Calculated properties

PBEsol predicts that cubic SrSi2 has a polycrystalline longitudinal elastic wave velocity vl of 5.508 km/s, a transverse sound velocity vt of the polycrystalline aggregate of 3.029 km/s and a Debye temperature derived from elastic moduli of 354.4 K. In the lab, it shows a Debye temperature of 380 K (polycrystal, from elastic constants, quoted from Hashimoto et al.).
LDA gives TaSi2 [Cmcm] a DOS within ~0.2 eV of EF of 0.411 states/eV per atom.
r²SCAN gives ordered Mo0.25W0.75 [Immm] ((010)-plane biaxial strain: +1%) (remark: without LO-TO splitting) a highest-frequency Γ mode without LO–TO splitting of 250 cm^-1.
r²SCAN gives Mn5As [Cmmm] (constrained to the Co5As lattice) (remark: doubtful) a DOS within ~0.2 eV of EF of 0.571 states/eV per atom, a spin polarisation of the electronic states near the Fermi level of -7.90 % and a maximum site-projected spin moment of 2.656 μB.
PET-OMat-S (machine-learned potential) predicts that W3RuN4 [P3m1] has a second-order elastic constant C44 of 46.45 GPa, a Poisson's ratio from the Hill-averaged bulk and shear moduli of 0.380, a polycrystalline longitudinal elastic wave velocity vl of 5.337 km/s, a transverse sound velocity vt of the polycrystalline aggregate of 2.345 km/s and a Debye temperature derived from elastic moduli of 346.5 K.
HSE06 predicts that In3As2 [P-3m1] has a cell volume per atom of 26.5 Å³ per atom.
HSE06 predicts that Cu3Au-type Ni3In (uniaxially strained by -2.4% along [001]) has a cell volume per atom of 12.9 Å³ per atom.
HSE06 gives fluorite-type PtAl2 [Fm-3m] (+2.25% shear strain between [001] and [110]) a frequency of the lowest Γ-point optical mode (negative values denote imaginary frequencies) of 230.3 cm^-1.
HSE06 gives Hf3Mo [Immm] (on the lattice of Ti3Mo) (remark: without LO-TO splitting) a highest-frequency Γ mode without LO–TO splitting of 235 cm^-1.
PET-OMAD-S (machine-learned potential) gives BaCu4As2 [Cmmm] ((100)-plane biaxial strain: +2.4%) a frequency of the lowest Γ-point optical mode (negative values denote imaginary frequencies) of 11.35 cm^-1.
r²SCAN predicts that BaRh2GaAs [I4mm] (biaxially strained by +1% in the (100) plane, cell otherwise fixed) (remark: without LO-TO splitting) has a highest-frequency Γ mode without LO–TO splitting of 257 cm^-1.
PBEsol gives CsRb2KH4 [Cmmm] a cell volume per atom of 26.1 Å³ per atom.
r²SCAN predicts that Zn2Mg2SeTe3 [R3m] (+2% uniaxial strain along [11-20], other dimensions held) has a frequency of the lowest Γ-point optical mode (negative values denote imaginary frequencies) of 33.07 cm^-1.
SevenNet-0 (machine-learned potential) gives ZrVRu2 [P4/mmm] a cell volume per atom of 15.8 Å³ per atom.
PET-OMAD-S (machine-learned potential) gives Al4PAs2Sb [P-42m] a cell volume per atom of 23.7 Å³ per atom.
PBEsol gives VPd3Se4 [P-43m] a frequency of the lowest Γ-point optical mode (negative values denote imaginary frequencies) of 32.26 cm^-1.